First-principles data

Q: What does r2SCAN give for YWO4 (Cmmm)?
A: The enthalpy of formation is -2.9 eV per atom.

Q: What does r2SCAN give for a single iron impurity atom in YHf2N3 (P-3m1, #164)?
A: The solution energy of Fe relative to its pure element is 1.76 eV, the dissolution energy of iron at saturation is 1.76 eV and the Fe impurity relaxation volume Ω_rel is -1.8 Å³.

Task: estimate the r2SCAN, against HSE06's band edges result for Sn substituting for N (Sn_N) in ordered Sc0.25Al0.75N (Cm, #8).
Answer: defect emission peak energy 2.66 eV and classical capture barrier 3.39 eV

Q: What does r2SCAN+rVV10 give for ordered CdTe0.8S0.2 (I-4, #82)?
A: The bulk modulus is 46 GPa.

Q: What does r2SCAN+rVV10 give for the (110) surface of ZnIn2GeN4 (I-42m, #121) (remark: from the mean of two faces 0.9 eV apart)?
A: The χ (semilocal DFT) is 4.92 eV and the semilocal ionisation potential IP = E_vac − E_V is 5.79 eV.

Q: What does r2SCAN+rVV10 give for the (-111) surface of La9InTe14 (P1) (remark: perhaps lowered by a distortion)?
A: The specific surface energy is 0.6 J/m2.

Task: estimate the r2SCAN result for the (111) surface of TaPd6Zn (P4/mmm).
Answer: work function φ 4.7 eV

Task: estimate the B3LYP result for LiMg26Se27 (Fm-3m, #225).
Answer: enthalpy of formation -1.4 eV per atom

Task: estimate the r2SCAN+rVV10 result for V4Zn5 (I4/mmm, #139).
Answer: enthalpy of formation -0.1 eV per atom

Task: estimate the a hydrogen-like model (on r2SCAN+rVV10's band mass) result for the Ag self-interstitial (Ag_i) in Ag3Hg2In3Te8 (P-4, #81) (remark: a hydrogen-like estimate).
Answer: defect donor level below the conduction band edge 0.01 eV and deepest defect energy level (above the VBM or below the CBM, whichever is closer) 0.01 eV

Q: What does HSE06 give for In4As3P (Pmm2)?
A: The valence-band N_v*K* at the HSE06 level is 1.2, the smallest principal hole effective mass (HSE06) is 0.31 m_0, the maximum effective mass of holes over all directions with the HSE06 hybrid functional is 0.59 m_0, the minimum vertical separation between the two highest valence bands near the VBM (HSE06) is 0.03 eV, the assured valence-band Fermi surface complexity factor N_v*K* from HSE06 is 1.2 and the assured valence-band density of states effective mass at the HSE06 level is 0.49 m_0.

Task: estimate the r2SCAN result for a neutral O vacancy in Bi2Pt2O7 (Fd-3m) (O-rich).
Answer: ΔE_f 2.2 eV

Q: What does HSE06 give for rutile HfO2 (P42/mnm)?
A: The theoretical smallest direct gap is 5.65 eV, the density ρ is 9.26 g/cc and the energy relative to the most stable decomposition products is 33 meV/atom.
Measurements on HfO2 (phase not stated) find a smallest direct gap of 5.9 eV. Measurements on HfO2 (tetragonal, P42/nmc) find a density of 10 g/cm³.

Q: What does r2SCAN give for SrCeO3 (R-3)?
A: The shear modulus is 40 GPa and the elastic modulus is 105 GPa.

Q: What does r2SCAN give for the (101) surface of CsRb7Na16Sb8Se32 (I-42m, #121)?
A: The specific surface energy is 0.3 J/m2.

Q: What does r2SCAN give for AlB2-type lutetium disilicide?
A: The density ρ is 7.14 g/cc, the energy relative to the most stable decomposition products is 138 meV/atom, the cohesive energy is 4.98 eV per atom and the DOS at the Fermi level is 0.59 per eV per atom.
Measurements on LuSi2 (phase not stated) find a density of 7.8 g/cm³ (X-ray).

Q: What does r2SCAN+rVV10 give for the (105) surface of Zr2Ag (I4/mmm, #139)?
A: The work function φ is 3.8 eV.

Q: What does r2SCAN give for ytterbium orthoaluminate (Pnma, #62)?
A: The density ρ is 8.27 g/cc, the energy relative to the most stable decomposition products is 23 meV/atom and the cohesive energy is 6.23 eV per atom.

Task: estimate the r2SCAN result for the (001) surface of Sr2AlO4 (I4/mmm) (remark: on (001), next to O).
Answer: E_FS(CH4 dissociation, adjacent fragments, r²SCAN) -3.60 eV

Q: What does r2SCAN+U give for NiCoO3 (P-1, #2)?
A: The net magnetic moment μ is 0.0 μB per atom.

Task: estimate the r2SCAN result for Co2BeSi (P4/mmm).
Answer: bulk modulus 231 GPa

Task: estimate the PBEsol result for UIr3 (Pm-3m, #221) (compare: elements).
Answer: V_0 (PBEsol) 16.01 Å³/atom, PBEsol formation energy -0.578 eV per atom and largest atomic magnetic moment calculated with the PBEsol functional 0.00 Bohr magnetons
In experiments on it, the volume is 16.28 Å³/atom (diffraction).

Task: estimate the r2SCAN result for Mo24GaSi7 (Im-3).
Answer: theoretical energy band gap 0.0 eV

Task: estimate the r2SCAN+rVV10 result for Sc4CS2 (Cmmm, #65).
Answer: volume per atom 18 Å³/atom

Q: What does the study of adsorption in HSE06 (starting from r2SCAN's structures) give for the (10-10) surface of Y2Ni12Si7 (P-6, #174)?
A: The E_ads(H) from HSE06 is -0.87 eV.

Task: estimate the HSE06 result for PbFCl-type praseodymium oxychloride (P4/nmm, #129) (remark: 4f levels left out).
Answer: theoretical energy band gap 5.9 eV

Q: What does r2SCAN give for the (101) surface of HfIn (P4/mmm, #123)?
A: The work function φ is 4.2 eV.

Q: What does r2SCAN give for CaNiIn2 (Cmcm)?
A: The elongation of the Wulff polyhedron is 1.01, the flatness of the crystal's equilibrium form is 1.23, the fraction of the Wulff shape covered by the predominant {hkl} family is 32 %, the surface energy weighted by Wulff facet area fractions is 0.91 J/m2, the E_form (5 nm NP) is -0.288 eV per atom and the Wulff shape sphericity Ψ is 0.94.

Task: estimate the r2SCAN+rVV10 result for the (10-1) surface of Ho5V2O12 (C2/m, #12) (against: Si) (remark: the crystal distorts in a learned potential; 4f levels left out).
Answer: semilocal ionisation potential IP = E_vac − E_V 3.67 eV and χ (semilocal DFT) 2.84 eV

Task: estimate the r2SCAN+rVV10 result for the (211) surface of MgBeSn2As4 (I-4, #82).
Answer: specific surface energy 0.9 J/m2

Task: estimate the r2SCAN result for W5Mo4 (I4/mmm, #139).
Answer: bulk modulus 300 GPa

Q: What does HSE06 give for lanthanum arsenate (I4_1/a, #88)?
A: The theoretical smallest direct gap is 6.32 eV.